{"compound": "PdSe", "space_group": "P4_2/m", "method": "AM05", "DOS near EF (about ±0.4 eV) [states/eV per atom]": 0.224}
{"compound": "ordered Ba0.5Sr0.5TiO3", "space_group": "P4/mmm", "system": "+3.6% biaxial strain parallel to (110)", "method": "PET-OMat-S (machine-learned potential)", "cell volume per atom [Å3/atom]": 13.3}
{"compound": "ordered Si2.75Ge0.25N4", "space_group": "P1", "system": "-1% uniaxial deformation along [001]", "method": "r²SCAN", "lattice constant a [angstrom]": 5.658, "cell length b [angstrom]": 7.777, "c [angstrom]": 7.705, "mass density [g/cm³]": 3.411, "average nearest-neighbour interatomic distance [angstrom]": 1.728, "shortest N–neighbor distance in the first coordination shell [angstrom]": 1.709}
{"compound": "PbHgSSe", "space_group": "P4/mmm", "method": "r²SCAN", "DOS near EF (about ±0.2 eV) [states/eV per atom]": 0.245, "avg. Fermi velocity vF [10⁵ m/s]": 6.335}
{"compound": "ZnGeCl6", "space_group": "R-3", "method": "PBE", "theoretical VBM–CBM gap [eV]": 1.43}
{"compound": "Mo", "expt.": "C44 = 109 GPa (body-centered cubic, quoted earlier experiment), Poisson's ratio = 0.307, longitudinal speed of sound = 6.25 km/s (polycrystal, 295 K), transverse speed of sound = 3.48 km/s, Debye temperature = 460 K (calorimetric, natural isotopic composition)", "method": "LDA", "elastic stiffness constant C44 [GPa]": 106.3, "Poisson's ratio from the Hill-averaged bulk and shear moduli": 0.310, "aggregate compressional wave velocity VP [km s⁻¹]": 6.571, "polycrystalline shear wave velocity [km s⁻¹]": 3.446, "θD^el [K]": 465.3}
{"compound": "lanarkite (Pb2SO5)", "expt.": "formation enthalpy = -1182 kJ/mol, or -1.531 eV/atom (lanarkite, 298 K)", "method": "PBEsol", "ΔHf [eV atom⁻¹]": -1.48}
{"compound": "NiCu", "space_group": "P-6m2", "system": "-2% biaxial strain in the (0001) plane", "method": "MEAM (force field)", "cell volume per atom [Å3/atom]": 11.0}
{"compound": "ordered Si0.5Ge0.5", "space_group": "Cm", "method": "PBEsol", "mass density [g/cm³]": 3.929, "average nearest-neighbour interatomic distance [angstrom]": 2.376, "lattice constant a [angstrom]": 7.841, "cell length b [angstrom]": 7.838, "c [angstrom]": 6.787, "∠(a, c) of the conventional cell [degrees]": 125.3}
{"compound": "V5B2Si", "space_group": "I4/mcm", "system": "+2% uniaxial deformation along [001]", "method": "r²SCAN", "theoretical VBM–CBM gap [eV]": 0.00}
{"compound": "ordered Mg0.5Cd0.5S0.5Te0.5", "space_group": "R3m", "system": "+1% biaxial strain parallel to (11-20)", "method": "PBE", "strain perpendicular to the (11-20) plane [%]": -0.818}
{"compound": "calcite-type VBO3", "space_group": "R-3c", "method": "PBE", "remark": "doubtful", "max. atomic spin moment ms [μB]": 1.589}